Calculated properties

1. KBaSnNbO6 in F-43m, #216, temperature: 300: Boltzmann equation in PET-MAD, on a structure that the potential relaxed and DFT didn't mean lattice thermal conductivity at 300 K by the Boltzmann equation in a learned potential 10.09 W/(m K), lattice thermal conductivity in its best direction at 300 K by the Boltzmann equation in a learned potential 10.09 W/(m K), lattice thermal conductivity in its worst direction at 300 K by the Boltzmann equation in a learned potential 10.09 W/(m K), ratio of the best direction's lattice thermal conductivity to the worst's at 300 K by the Boltzmann equation in a learned potential 1.00, mean lattice thermal conductivity with one isotope of each element at 300 K by the Boltzmann equation in a learned potential 10.23 W/(m K), mean width of the phonons, as a share of their frequency, at 300 K by the Boltzmann equation in a learned potential 1.40 %
2. Y2TiO5 in Pnma, #62, temperature: 300: Boltzmann equation in PET-MAD, on a structure that the potential relaxed and DFT didn't mean lattice thermal conductivity at 300 K by the Boltzmann equation in a learned potential 6.75 W/(m K), lattice thermal conductivity in its best direction at 300 K by the Boltzmann equation in a learned potential 9.92 W/(m K), lattice thermal conductivity in its worst direction at 300 K by the Boltzmann equation in a learned potential 4.19 W/(m K), ratio of the best direction's lattice thermal conductivity to the worst's at 300 K by the Boltzmann equation in a learned potential 2.37, mean lattice thermal conductivity with one isotope of each element at 300 K by the Boltzmann equation in a learned potential 6.75 W/(m K), mean width of the phonons, as a share of their frequency, at 300 K by the Boltzmann equation in a learned potential 2.00 %
3. NiAl2O4 in Imma, temperature: 300: Boltzmann equation in PET-OMat, on a structure that the potential relaxed and DFT didn't (remark: without scattering by spins) mean lattice thermal conductivity at 300 K by the Boltzmann equation in a learned potential 31.58 W/(m K), lattice thermal conductivity in its best direction at 300 K by the Boltzmann equation in a learned potential 32.10 W/(m K), lattice thermal conductivity in its worst direction at 300 K by the Boltzmann equation in a learned potential 30.97 W/(m K), ratio of the best direction's lattice thermal conductivity to the worst's at 300 K by the Boltzmann equation in a learned potential 1.04, mean lattice thermal conductivity with one isotope of each element at 300 K by the Boltzmann equation in a learned potential 32.35 W/(m K), lattice thermal conductivity along a at 300 K by the Boltzmann equation in a learned potential 30.97 W/(m K)
4. Hg2Ni3TeO8 in P4_332, #212, temperature: 300: Boltzmann equation in PET-OMat, on a structure that the potential relaxed and DFT didn't mean lattice thermal conductivity at 300 K by the Boltzmann equation in a learned potential 1.14 W/(m K), lattice thermal conductivity in its best direction at 300 K by the Boltzmann equation in a learned potential 1.14 W/(m K), lattice thermal conductivity in its worst direction at 300 K by the Boltzmann equation in a learned potential 1.14 W/(m K), ratio of the best direction's lattice thermal conductivity to the worst's at 300 K by the Boltzmann equation in a learned potential 1.00, mean lattice thermal conductivity with one isotope of each element at 300 K by the Boltzmann equation in a learned potential 1.14 W/(m K), mean width of the phonons, as a share of their frequency, at 300 K by the Boltzmann equation in a learned potential 4.02 %
5. Tl2Sc2TeSe3 in R3m, #160, temperature: 300: Boltzmann equation in PET-MAD, on a structure that the potential relaxed and DFT didn't mean lattice thermal conductivity at 300 K by the Boltzmann equation in a learned potential 1.17 W/(m K), lattice thermal conductivity in its best direction at 300 K by the Boltzmann equation in a learned potential 1.46 W/(m K), lattice thermal conductivity in its worst direction at 300 K by the Boltzmann equation in a learned potential 0.60 W/(m K), ratio of the best direction's lattice thermal conductivity to the worst's at 300 K by the Boltzmann equation in a learned potential 2.43, mean lattice thermal conductivity with one isotope of each element at 300 K by the Boltzmann equation in a learned potential 1.18 W/(m K), mean width of the phonons, as a share of their frequency, at 300 K by the Boltzmann equation in a learned potential 4.30 %
6. Sc3AsSe3 in I4_132, #214, temperature: 300: Boltzmann equation in PET-MAD, on a structure that the potential relaxed and DFT didn't mean lattice thermal conductivity at 300 K by the Boltzmann equation in a learned potential 5.16 W/(m K), lattice thermal conductivity in its best direction at 300 K by the Boltzmann equation in a learned potential 5.16 W/(m K), lattice thermal conductivity in its worst direction at 300 K by the Boltzmann equation in a learned potential 5.16 W/(m K), ratio of the best direction's lattice thermal conductivity to the worst's at 300 K by the Boltzmann equation in a learned potential 1.00, mean lattice thermal conductivity with one isotope of each element at 300 K by the Boltzmann equation in a learned potential 5.24 W/(m K), mean width of the phonons, as a share of their frequency, at 300 K by the Boltzmann equation in a learned potential 0.95 %
7. TlPbCuGeO4 in P2_1/c, #14, temperature: 300: Boltzmann equation in PET-MAD, on a structure that the potential relaxed and DFT didn't mean lattice thermal conductivity at 300 K by the Boltzmann equation in a learned potential 0.49 W/(m K), lattice thermal conductivity in its best direction at 300 K by the Boltzmann equation in a learned potential 0.73 W/(m K), lattice thermal conductivity in its worst direction at 300 K by the Boltzmann equation in a learned potential 0.31 W/(m K), ratio of the best direction's lattice thermal conductivity to the worst's at 300 K by the Boltzmann equation in a learned potential 2.35, mean lattice thermal conductivity with one isotope of each element at 300 K by the Boltzmann equation in a learned potential 0.49 W/(m K), mean width of the phonons, as a share of their frequency, at 300 K by the Boltzmann equation in a learned potential 5.43 %
8. KScO2 in R-3m, #166, temperature: 300: Boltzmann equation in PET-MAD, on a structure that the potential relaxed and DFT didn't mean lattice thermal conductivity at 300 K by the Boltzmann equation in a learned potential 9.29 W/(m K), lattice thermal conductivity in its best direction at 300 K by the Boltzmann equation in a learned potential 10.34 W/(m K), lattice thermal conductivity in its worst direction at 300 K by the Boltzmann equation in a learned potential 7.19 W/(m K), ratio of the best direction's lattice thermal conductivity to the worst's at 300 K by the Boltzmann equation in a learned potential 1.44, mean lattice thermal conductivity with one isotope of each element at 300 K by the Boltzmann equation in a learned potential 9.34 W/(m K), mean width of the phonons, as a share of their frequency, at 300 K by the Boltzmann equation in a learned potential 2.25 %
9. sodium aurate in C2/m, #12, temperature: 300: Boltzmann equation in PET-MAD, on a structure that the potential relaxed and DFT didn't mean lattice thermal conductivity at 300 K by the Boltzmann equation in a learned potential 15.66 W/(m K), lattice thermal conductivity in its best direction at 300 K by the Boltzmann equation in a learned potential 37.98 W/(m K), lattice thermal conductivity in its worst direction at 300 K by the Boltzmann equation in a learned potential 3.24 W/(m K), ratio of the best direction's lattice thermal conductivity to the worst's at 300 K by the Boltzmann equation in a learned potential 11.73, mean lattice thermal conductivity with one isotope of each element at 300 K by the Boltzmann equation in a learned potential 15.68 W/(m K), mean width of the phonons, as a share of their frequency, at 300 K by the Boltzmann equation in a learned potential 2.84 %
10. Cs2RbInBiAs in C2/m, #12, temperature: 300: Boltzmann equation in PET-MAD, on a structure that the potential relaxed and DFT didn't mean lattice thermal conductivity at 300 K by the Boltzmann equation in a learned potential 0.32 W/(m K), lattice thermal conductivity in its best direction at 300 K by the Boltzmann equation in a learned potential 0.40 W/(m K), lattice thermal conductivity in its worst direction at 300 K by the Boltzmann equation in a learned potential 0.24 W/(m K), ratio of the best direction's lattice thermal conductivity to the worst's at 300 K by the Boltzmann equation in a learned potential 1.68, mean lattice thermal conductivity with one isotope of each element at 300 K by the Boltzmann equation in a learned potential 0.32 W/(m K), mean width of the phonons, as a share of their frequency, at 300 K by the Boltzmann equation in a learned potential 4.67 %
11. CuPdSe2Cl in Pnma, #62, temperature: 300: Boltzmann equation in PET-MAD, on a structure that the potential relaxed and DFT didn't mean lattice thermal conductivity at 300 K by the Boltzmann equation in a learned potential 3.83 W/(m K), lattice thermal conductivity in its best direction at 300 K by the Boltzmann equation in a learned potential 4.71 W/(m K), lattice thermal conductivity in its worst direction at 300 K by the Boltzmann equation in a learned potential 2.24 W/(m K), ratio of the best direction's lattice thermal conductivity to the worst's at 300 K by the Boltzmann equation in a learned potential 2.10, mean lattice thermal conductivity with one isotope of each element at 300 K by the Boltzmann equation in a learned potential 3.87 W/(m K), mean width of the phonons, as a share of their frequency, at 300 K by the Boltzmann equation in a learned potential 2.42 %
12. zinc cobaltite in Fd-3m, #227, temperature: 300: Boltzmann equation in PET-MAD, on a structure that the potential relaxed and DFT didn't mean lattice thermal conductivity at 300 K by the Boltzmann equation in a learned potential 51.90 W/(m K), lattice thermal conductivity in its best direction at 300 K by the Boltzmann equation in a learned potential 51.90 W/(m K), lattice thermal conductivity in its worst direction at 300 K by the Boltzmann equation in a learned potential 51.90 W/(m K), ratio of the best direction's lattice thermal conductivity to the worst's at 300 K by the Boltzmann equation in a learned potential 1.00, mean lattice thermal conductivity with one isotope of each element at 300 K by the Boltzmann equation in a learned potential 53.91 W/(m K), mean width of the phonons, as a share of their frequency, at 300 K by the Boltzmann equation in a learned potential 0.35 %
13. Ca2PtO4 in Pbam, #55, temperature: 300: Boltzmann equation in PET-MAD, on a structure that the potential relaxed and DFT didn't mean lattice thermal conductivity at 300 K by the Boltzmann equation in a learned potential 16.03 W/(m K), lattice thermal conductivity in its best direction at 300 K by the Boltzmann equation in a learned potential 29.03 W/(m K), lattice thermal conductivity in its worst direction at 300 K by the Boltzmann equation in a learned potential 7.79 W/(m K), ratio of the best direction's lattice thermal conductivity to the worst's at 300 K by the Boltzmann equation in a learned potential 3.72, mean lattice thermal conductivity with one isotope of each element at 300 K by the Boltzmann equation in a learned potential 16.20 W/(m K), mean width of the phonons, as a share of their frequency, at 300 K by the Boltzmann equation in a learned potential 1.20 %
14. Mg3Zn5O8 in Pmn2_1, #31, temperature: 300: Boltzmann equation in PET-MAD, on a structure that the potential relaxed and DFT didn't mean lattice thermal conductivity at 300 K by the Boltzmann equation in a learned potential 23.48 W/(m K), lattice thermal conductivity in its best direction at 300 K by the Boltzmann equation in a learned potential 30.20 W/(m K), lattice thermal conductivity in its worst direction at 300 K by the Boltzmann equation in a learned potential 12.59 W/(m K), ratio of the best direction's lattice thermal conductivity to the worst's at 300 K by the Boltzmann equation in a learned potential 2.40, mean lattice thermal conductivity with one isotope of each element at 300 K by the Boltzmann equation in a learned potential 25.68 W/(m K), mean width of the phonons, as a share of their frequency, at 300 K by the Boltzmann equation in a learned potential 0.67 %
15. KCdSb in Pbca, #61, temperature: 300: Boltzmann equation in PET-MAD, on a structure that the potential relaxed and DFT didn't mean lattice thermal conductivity at 300 K by the Boltzmann equation in a learned potential 0.80 W/(m K), lattice thermal conductivity in its best direction at 300 K by the Boltzmann equation in a learned potential 0.88 W/(m K), lattice thermal conductivity in its worst direction at 300 K by the Boltzmann equation in a learned potential 0.69 W/(m K), ratio of the best direction's lattice thermal conductivity to the worst's at 300 K by the Boltzmann equation in a learned potential 1.26, mean lattice thermal conductivity with one isotope of each element at 300 K by the Boltzmann equation in a learned potential 0.80 W/(m K), mean width of the phonons, as a share of their frequency, at 300 K by the Boltzmann equation in a learned potential 3.60 % [measured: KCdSb (P4/nmm): thermal conductivity = 0.82 W/(m K) (polycrystal, 300 K, less the electrons' part)]
16. KNi2CoO6 in Cmcm, temperature: 300: Boltzmann equation in PET-MAD, on a structure that the potential relaxed and DFT didn't mean lattice thermal conductivity at 300 K by the Boltzmann equation in a learned potential 31.78 W/(m K), lattice thermal conductivity in its best direction at 300 K by the Boltzmann equation in a learned potential 48.84 W/(m K), lattice thermal conductivity in its worst direction at 300 K by the Boltzmann equation in a learned potential 2.51 W/(m K), ratio of the best direction's lattice thermal conductivity to the worst's at 300 K by the Boltzmann equation in a learned potential 19.50, mean lattice thermal conductivity with one isotope of each element at 300 K by the Boltzmann equation in a learned potential 33.38 W/(m K), mean width of the phonons, as a share of their frequency, at 300 K by the Boltzmann equation in a learned potential 0.72 %